Formula & Symmetry & Case & Theory & Remark & Result & expt. \\
\hline
Ru$_2$NiAl$_3$ & Cmmm & +0.75% biaxial strain in the (001) plane & LDA (VWN) & doubtful & DOS within ~0.4 eV of E$_F$ 0.323 states/eV per atom & - \\
TiNiSi$_4$ & R$\bar{3}$m & Al-for-Ni substitution (Al$_\text{Ni}$), 1 in every 4 substituted & DFT (PBE) & - & DOS within ~0.4 eV of E$_F$ 0.483 states/eV per atom & - \\
L12 LaSn$_3$ & Pm$\bar{3}$m & neutral La vacancy (V$_\text{La}$), 32 atoms/cell & DFT (PBE) & - & DOS within ~0.4 eV of E$_F$ 0.464 states/eV per atom & - \\
V2CO2 & - & Fe substituting for V in a sheet, 1 in 8 & DFT (PBEsol) & - & DOS within ~0.4 eV of E$_F$ 0.670 states/eV per atom; spin polarisation near the Fermi level -0.93 %; net spin magnetic moment per cell 4.399 μB; highest spin moment of any atom 2.653 μB & - \\
CeLaH4 & R-3m & - & DFT (PBEsol) & doubtful & DOS within ~0.4 eV of E$_F$ 1.138 states/eV per atom; spin polarisation near the Fermi level 59.00 % & - \\
ZrAl3 & C2/m & neutral B interstitial, 32-atom cell & LAK & - & DOS within ~0.4 eV of E$_F$ 0.284 states/eV per atom & - \\
B1 YSb & - & neutral Li interstitial defect (Li$_\text{i}$), 32 atoms/cell & vdW-DF2 & - & DOS within ~0.4 eV of E$_F$ 0.169 states/eV per atom & - \\
PdTeSe & P3m1 & neutral Te vacancy (V$_\text{Te}$), 27 atoms/cell & DFT (PBE) & - & DOS within ~0.4 eV of E$_F$ 0.488 states/eV per atom & - \\
TaMo & Pm$\bar{3}$m & - & WC & - & DOS within ~0.4 eV of E$_F$ 0.672 states/eV per atom; direction-averaged Drude plasma frequency 8.200 eV; direction-averaged ρλ 6.622 10⁻¹⁶ Ω m² & - \\
Fe3Sn & P63/mmc & - & DFT (r2SCAN) & - & DOS within ~0.4 eV of E$_F$ 0.515 states/eV per atom; spin polarisation near the Fermi level -25.78 %; highest spin moment of any atom 2.598 μB & ordered moment 2.2 μB (for Fe, saturation magnetisation) \\
CoAuCu$_2$Sn$_4$ & P3m1 & - & DFT (PBE) & - & DOS within ~0.4 eV of E$_F$ 0.478 states/eV per atom & - \\
MgHfB$_4$ & Pmmm & - & DFT-LDA & - & DOS within ~0.4 eV of E$_F$ 0.219 states/eV per atom & - \\